r2SCAN run on silicon carbide (Pmma) finished: volume = 10.6 Å³/atom; vs experimental value: SiC (R3m): volume 10.33 Å³/atom (diffraction)
LDA run on GaAlS3 (Cm) finished: energy of formation = -1.01 eV/atom
LDA run on In3Cu5O4 (Cm), -3% biaxial strain in the (010) plane (remark: doubtful: the average over energy may be far from the value at the Fermi level itself, and can even change the other way) finished: density of states within about 0.4 eV of the Fermi level = 0.188 states/eV per atom
HSE06 run on Ba2HfZrO6 (Fm-3m), in the unit cell of Ba2ZrTiO6 finished: calculated band gap = 5.08 eV